monoclinic ZrHf2GeO8 in P2, No. 3 by PET-OMat-S (machine-learned potential) -> volume 13.4 Å³/atom
GeSi9 in Imm2 by DFT (PBEsol) -> longest distance from Ge to its first shell of neighbours 2.398 Å
wurtzite indium monophosphide in P63mc, No. 186 by GFN1-xTB (tight binding) -> lowest optical phonon at the zone centre (negative if imaginary) 46.33 cm⁻¹
hexagonal Al2GaN3 in P63mc, No. 186 by HSE06@PBE -> calculated band gap 4.75 eV [measured: Al2GaN3 (alloy, P63mc): band gap = 4.87 eV (film, optical transmittance and reflectance)]
hexagonal AlBNAs in P-6m2, No. 187 by HSE03 -> calculated band gap 0.00 eV
rhombohedral gallium monophosphide in R-3m, No. 166, +1% biaxial strain in the (11-20) plane by revPBE+D3(BJ) (remark: doubtful) -> electron effective mass 0.27 m_e [measured: GaP (F-43m): electron mass = 0.25 m_e (n-type, cyclotron mass, B along [100], pulsed-field cyclotron resonance)]
tetragonal CdCaPF in P4/nmm, No. 129 by revPBE+SOC (remark: doubtful) -> hole mass (harmonic mean over directions) 0.435 m_e
trigonal Ga4TeSeS2 in P3m1, No. 156 by HSEsol -> calculated smallest direct gap 0.991 eV
Ru2IrNi in Pmm2 by DFT (r2SCAN) (remark: doubtful: it includes the strain energy of another functional's geometry) -> formation energy 0.07 eV/atom
Ta4Ru2C3N3 in P-62m by DFT (r2SCAN) (remark: doubtful) -> density of states within about 0.4 eV of the Fermi level 0.538 states/eV per atom
tetragonal zirconium titanate in I41/a, No. 88 by DFT (PBEsol) -> calculated smallest direct gap 3.285 eV [measured: ZrTiO4 (alloy, Pbcn): band gap = 3.65 eV (diffuse reflectance at room temperature)]
CuO in P42/mmc, +1% biaxial strain in the (001) plane by PBE+D3(BJ) -> density of states within about 0.2 eV of the Fermi level 0.560 states/eV per atom, mean Fermi velocity 2.939 10⁵ m/s
trigonal Sn2ReMoSe8 in P3m1, No. 156 by rev-vdW-DF2 -> density 6.971 g/cm³, mean distance to the nearest neighbour 2.655 Å, lattice constant a 3.563 Å, lattice constant c 24.94 Å, mean distance from the Se site to its 3 nearest neighbours 2.657 Å
Cd5SeTe4 in R3m, -1.2% biaxial strain in the (0001) plane by bond-order (force field) -> energy relative to the unstrained cell 2.181 meV/atom, mean in-plane stress, positive in tension -0.900 GPa
orthorhombic GaAgAsCl in I212121, No. 24 by DFT (PBE) -> volume 26.3 Å³/atom
rhombohedral WNb2TaC4 in R3m, No. 160 by PET-OMAD-S (machine-learned potential) -> bulk modulus 300 GPa
HSnPO3, isolated sheet, +0.75% uniaxial strain in its plane, at right angles to a shortest lattice vector by DFT (PBEsol) -> hole mass (harmonic mean over directions) 1.371 m_e, energy relative to the unstrained cell -0.110 meV/atom, uniaxial stress, positive in tension 0.060 N/m
TiNi3Si3Ge in Pm by DFT (PBE) -> volume 13.5 Å³/atom
tetragonal ZrHfN2 in P4/mmm, No. 123, at 6 GPa by DFT (PBE) -> lowest optical phonon at the zone centre (negative if imaginary) 179.5 cm⁻¹
cubic SnMg4SiO8 in F-43m, No. 216 by HSE06@PBE -> calculated band gap 4.98 eV
tetragonal FeLiP in P4/nmm, No. 129, +3% uniaxial strain along [001], other dimensions held by DFT (PBEsol) (remark: without LO-TO splitting) -> highest zone-center phonon 418 cm-1
rhombohedral FeMgO3 in R-3, No. 148, +4.5% biaxial strain in the (0001) plane by BLYP -> density of states within about 0.2 eV of the Fermi level 0.603 states/eV per atom, spin polarisation near the Fermi level -100 %, largest spin moment on one atom 1.645 μB
orthorhombic Si2GeO6 in C222, No. 21, +1% biaxial strain in the (001) plane by HSE06@PBE -> calculated smallest direct gap 6.775 eV
orthorhombic Ti2WHfO8 in Cmmm, No. 65, -3% uniaxial strain along [100] by DFT (PBEsol) -> density of states within about 0.4 eV of the Fermi level 0.496 states/eV per atom, spin polarisation near the Fermi level 22.35 %, largest spin moment on one atom 0.315 μB
GaInTe2, isolated sheet by DFT (PBE) (remark: doubtful) -> electron affinity 4.21 eV
monoclinic Ir3Fe9B4 in Pm, No. 6 by DFT (PBE) -> formation energy -0.21 eV/atom
InBCO, isolated sheet by DFT (PBEsol) (remark: without LO-TO splitting) -> highest zone-center phonon 837 cm-1
Nb2O5 in Pmmn, +0.75% biaxial strain in the (010) plane by SevenNet-0+D3(BJ) (machine-learned potential) -> volume 14.6 Å³/atom [measured: unstrained Nb2O5 (C2/c): volume = 11.91 Å³/atom (diffraction)]
orthorhombic Sn3SSe2 in Cmmm, No. 65 by DFT (PBEsol) -> formation energy -0.44 eV/atom
VWS4 in Cm by PBE+D3(BJ) -> density 6.015 g/cm³, mean distance to the nearest neighbour 2.358 Å, lattice constant a 11.76 Å, lattice constant b 3.153 Å, lattice constant c 5.471 Å, β of the conventional cell 98.88 °
monoclinic Mo2TiHfC4 in C2/m, No. 12, -3% uniaxial strain along [010], other dimensions held by PBE+rVV10L -> calculated band gap 0.00 eV
hexagonal In2SrAs2 in P63/mmc, No. 194 by MACE-MPA-0 (machine-learned potential) (remark: without LO-TO splitting) -> highest zone-center phonon 184 cm-1